Calculated properties

- HfSiC2 (space group P3m1, No. 156): DFT-PBEsol (remark: without LO-TO splitting) ω_max(Γ) 855 cm⁻¹
- ordered Cd0.75Hg0.25Te (space group P3m1, No. 156): DFT-r2SCAN (remark: without LO-TO splitting) ω_max(Γ) 154 cm⁻¹
- zinc-blende ZnS (space group F-43m): PET-MAD-S 1.6 (machine-learned potential) (remark: without LO-TO splitting) ω_max(Γ) 277 cm⁻¹; vs experimental value: highest zone-centre phonon 277 cm⁻¹ (Raman scattering at room temperature)
- Cu2Mg Laves phase, at 15 GPa: DFT-PBEsol (remark: without LO-TO splitting) ω_max(Γ) 392 cm⁻¹
- AlGa2PAs2 (space group P3m1, No. 156): DFT-r2SCAN (remark: without LO-TO splitting) ω_max(Γ) 415 cm⁻¹
- Sn2ZrHfO8 (space group Pmmm, No. 47): MACE-MPA-0 (machine-learned potential) (remark: without LO-TO splitting) ω_max(Γ) 740 cm⁻¹
- ordered Sn0.5Si0.5O2 (space group P2, No. 3): rigid-ion Morse (force field) (remark: without LO-TO splitting) ω_max(Γ) 994 cm⁻¹
- AlGaIn4Sb6 (space group Cm, No. 8): PET-OMat-S+D3(BJ) (machine-learned potential) (remark: without LO-TO splitting) ω_max(Γ) 301 cm⁻¹
- SiCO4 (space group Cmmm): rev-vdW-DF2 (remark: without LO-TO splitting) ω_max(Γ) 976 cm⁻¹
- hexagonal close-packed titanium: DFT-PBE (remark: without LO-TO splitting) ω_max(Γ) 180 cm⁻¹